First-principles data

Measurements on O8 P2 Zn3 (C2/c) find a volume of 12.80 Å³/atom (diffraction). According to PBEsol+U, O8 P2 Zn3 (P-1, no. 2) has an atomic volume of 11.2 Å³/atom.

At the DFT (PBEsol) level, Ge2 La3 Rh1 Zn3 (P-62m, no. 189) shows an atomic volume of 21.0 Å³/atom.

At the HSE06 hybrid DFT level, K2SBr5Cl (I4mm) shows an atomic volume of 30.8 Å³/atom.

According to r2SCAN meta-GGA, Ag3 Au1 Cu2 Ga4 (Amm2, no. 38) has an atomic volume of 15.9 Å³/atom.

At the HSE06 hybrid DFT level, Ag1 As4 Ba4 Cu2 Li1 (Cm, no. 8) shows an atomic volume of 30.8 Å³/atom.

Measurements on LaGaO3 (Pnma) find a volume of 11.74 Å³/atom (diffraction). At the SevenNet-l3i5 (machine-learned potential) level, orthorhombic LaGaO3 (Pnma) shows an atomic volume of 12.2 Å³/atom.

According to PET-MAD-S 1.6+D3(BJ) (machine-learned potential), S8 Se2 Sn5 (C2/m, no. 12) has an atomic volume of 23.6 Å³/atom.

According to HSE06 hybrid DFT, Sn2Ge3SeTe4 (R3m) has an atomic volume of 28.7 Å³/atom.

According to r2SCAN meta-GGA, Al2 Co1 Cu2 Pt1 Zr2 (P-4m2, no. 115) has an atomic volume of 15.1 Å³/atom.

At the PET-OMAD-S+D3(BJ) (machine-learned potential) level, S3 Te1 W2 (C2/m, no. 12) shows an atomic volume of 18.1 Å³/atom.

According to MACE-MPA-0 (machine-learned potential), Cu2 Pr1 Si2 (I4/mmm, no. 139) has an atomic volume of 16.9 Å³/atom.

According to DFT (PBEsol), B5SbAs4 (R3m) has an atomic volume of 14.5 Å³/atom.

As measured, KLaS2 (R-3m) has a volume of 28.79 Å³/atom (300 K, diffraction). According to SevenNet-0 (machine-learned potential), potassium lanthanum sulfide (R-3m, no. 166) has an atomic volume of 29.4 Å³/atom.

At the MACE-MPA-0 (machine-learned potential) level, Hg4 Mg8 S1 Se4 Te7 (P3m1, no. 156) shows an atomic volume of 32.4 Å³/atom.

At the DFT (PBEsol) level, Hf2 Rh3 Y1 (P4/mmm, no. 123) shows an atomic volume of 17.8 Å³/atom.

At the MACE-MPA-0 (machine-learned potential) level, Ba2 Cu3 O5 (Immm, no. 71) shows an atomic volume of 14.4 Å³/atom.

At the r2SCAN meta-GGA level, Mo1 N2 Ti3 (C2/m, no. 12) shows an atomic volume of 12.3 Å³/atom.

At the r2SCAN meta-GGA level, Na1 Rh1 Se2 (R-3m, no. 166) shows an atomic volume of 20.4 Å³/atom.

At the PET-OMat-S (machine-learned potential) level, Rh21NiPt2 (Immm) shows an atomic volume of 14.1 Å³/atom.

According to PET-OMat-S (machine-learned potential), Ni2 W1 (Immm, no. 71) has an atomic volume of 12.4 Å³/atom.

According to DFT (PBEsol), As5 Ga4 In3 P2 (Cm, no. 8) has an atomic volume of 24.1 Å³/atom.

According to DFT (PBEsol), Pb1 Se5 Sr4 (I4/m, no. 87) has an atomic volume of 29.5 Å³/atom.

At the r2SCAN meta-GGA level, Cu1 Ga5 Ti4 (P4/m, no. 83) shows an atomic volume of 15.1 Å³/atom.

According to r2SCAN meta-GGA, Ga1 Y4 Zn3 (R-3m, no. 166) has an atomic volume of 22.7 Å³/atom.